Computed values

Calculations on RhTa₄ (I4/m, No. 87) ((001) biaxial strain, ε = +1.5%) with PBEsol yield an electronic density of states near the Fermi level (within about 0.2 eV) of 0.725 states/eV per atom, a strain-induced change in total energy of 6.700 meV per atom and an average in-plane normal stress (+ tensile, − compressive) of 4.322 GPa.
With PBEsol, we obtain for LiNaAl2Se4 (I-42m) (on the lattice of LiAgAl2Se4) an average nearest-neighbor distance of 2.439 Å and an average distance from the Na site to its 4 nearest neighbors of 2.680 Å.
With r²SCAN, we obtain for Ta₃NbC₂ (C2/m, No. 12) (ε_biax = +3% in the (001) plane, all other strains zero) an average nearest-neighbor distance of 2.201 Å, a minimum distance from Nb to its nearest neighbors of 2.204 Å and a distance from niobium to the furthest atom in its first coordination sphere of 2.241 Å.
Calculations on Lu₂Se₃ (R3̄m, No. 166) with r2SCAN+D3(BJ) yield an optical absorption threshold at 10 per micron of 2.947 eV, a reflectance at 589 nm of 22.86 %, a refractive index at 589 nm of 2.832, a k (589 nm) of 0.000, a refractive index at 193 nm of 2.086 and a k (193 nm) of 1.747.
Calculations on CaH₂ (P4₂/mnm, No. 136) with LDA yield a volume of 14.6 Å³ per atom. Experiment gives CaH2 (Pnma) a volume of 12.25 Å³/atom (150 K, diffraction).
Calculations on B₄P₃As (Amm2, No. 38) (keeping the B₄P₃Sb lattice) with HSE06 yield a calculated direct band gap of 2.112 eV.
With HSE06, we obtain for Bi₂CuK₅ (R3̄m, No. 166) a formation energy per atom of -0.38 eV/atom.
With PBEsol, we obtain for TiFe2Ga (Fm-3m) (+0.75% biaxial strain in the (001) plane) a Fermi velocity averaged over the Fermi surface of 1.965 10⁵ m/s, a spin polarization near E_F of -80.87 %, a maximum site-projected spin moment of 0.592 μ_B, a strain-induced change in total energy of 1.222 meV per atom and an average in-plane normal stress (+ tensile, − compressive) of 2.476 GPa.